Simulation summary

[DFT-r2SCAN] Ca2P2S6 in P21/c: crystal density = 2.50 g/cm³, ΔE vs. competing phases = -126 meV per atom, E_coh = 4.11 eV atom⁻¹
[r²SCAN+rVV10] (11-20) Ba3NSn surface in P63/mmc: surface energy = 0.61 J m⁻²
[DFT-r2SCAN] O6PbSrTi2 in I4mm: E_form = -3.00 eV atom⁻¹
[DFT-r2SCAN] AlFe6Ga2 in C2/m: crystal density = 7.39 g/cm³, ΔE vs. competing phases = 35 meV per atom, E_coh = 4.26 eV atom⁻¹, electronic DOS g(EF) = 0.32 per eV per atom
[DFT-HSE06] CaMg2N2 in P-3m1: theoretical band-gap energy = 3.25 eV; vs expt.: band gap 3.2 eV (trigonal P-3m1, powder, 300 K, diffuse reflectance)
[DFT-r2SCAN] N5Y4Zr in I4/m: bulk modulus K = 187 GPa
[r²SCAN+U] MnGa2F6 in C2/c, (11-1) surface: surface energy = 0.56 J m⁻²
[DFT-r2SCAN] (101) F8NaYZn2 surface in I422 (remark: perhaps lowered by a distortion): surface energy = 0.52 J m⁻²
[DFT-r2SCAN] YTh3As4 in Pm-3m: volume per atom = 26.7 Å³/atom
[DFT (HSE06)] MnS4Zn3 in P3m1, start: HSE06: HSE06 starting-point band gap for G0W0 = 3.44 eV
[DFT (r²SCAN)] MnO4V in Imma, start: r²SCAN: r2SCAN mean-field band gap underlying one-shot GW = 1.14 eV
[DFT-r2SCAN] (103) Al2CTe surface in I-42d: surface energy = 1.12 J m⁻²
[the RPA on formation and cohesion (on r²SCAN's orbitals)] cubic CsK2Sb: energy of formation from the elements within the RPA = -0.539 eV atom⁻¹
[r²SCAN+rVV10] (110) BrCu6I5 surface in Cm: surface energy = 0.30 J m⁻²
[DFT-r2SCAN] tetragonal beta-Bi2O3: rigidity modulus = 30 GPa, tensile modulus = 70 GPa; vs expt.: Bi2O3 (β (tetragonal)): Young's modulus 90 GPa (490 nm film on fused quartz, (021) oriented, nanoindentation)
[DFT-r2SCAN] Co5GaMn6 in P3m1: volume per atom = 11.9 Å³/atom
[DFT-r2SCAN] (100) KRbS surface in Pnma: E_vac − E_VBM = 2.64 eV
[spin-polarised G0W0@HSE06] 9R-BaMnO3: height of the lowest empty d state above the conduction band bottom from one-shot GW on top of HSE06 = 0.00 eV
[DFT-r2SCAN] Cl6Cs2CuMn in C2/m: E_form = -1.68 eV atom⁻¹
[DD-r²SCANH with spin-orbit coupling] Ga2O7Si2 in C2/c: theoretical band-gap energy = 8.01 eV
[DFT-HSE06] Bi2S6Se2Sr5 in P-3m1: theoretical band-gap energy = 1.38 eV
[DFT-HSE06] wurtzite CdO: volume per atom = 16.3 Å³/atom; vs expt.: CdO (Fm-3m): volume 12.94 Å³/atom (diffraction)
[the Wannier-Mott model (on r²SCAN's masses and permittivity)] LaMoN3 in R3c (remark: by the Wannier-Mott model): theoretical exciton binding energy Eb accounted for in the optical band gap = 0.07 eV
[DFT-r2SCAN] ZrMnB4 in Pbam: volume per atom = 8.9 Å³/atom
[DFT-r2SCAN] Co8CuZr3 in R3m: bulk modulus K = 164 GPa
[r²SCANh] MgN2Zr in I41/amd: magnetic moment per atom = 0.00 Bohr magnetons per atom
[DFT-r2SCAN] (511) Cu13Ga2 surface in C2/m: work function Φ = 4.88 eV
[DFT-r2SCAN] NdTh8 in I4/mmm (remark: 4f moments left out): magnetic moment per atom = 0.00 Bohr magnetons per atom
[r²SCAN+U] Co3O12RuSr6 in R32: rigidity modulus = 71 GPa, tensile modulus = 179 GPa
[the RPA on formation and cohesion (on r²SCAN's orbitals)] AlNaP in C2/m: energy of formation from the elements within the RPA = -0.63 eV atom⁻¹, RPA atomization energy per atom = 3.15 eV atom⁻¹
[r²SCAN+U] MgFe2Cr3O8 in R3m: theoretical band-gap energy = 1.50 eV
[AFQMC on cohesion (with the RPA's size correction)] inverse perovskite NSbSr3: AFQMC cohesive energy = 3.592 eV atom⁻¹, correlation share of E_coh = 47 %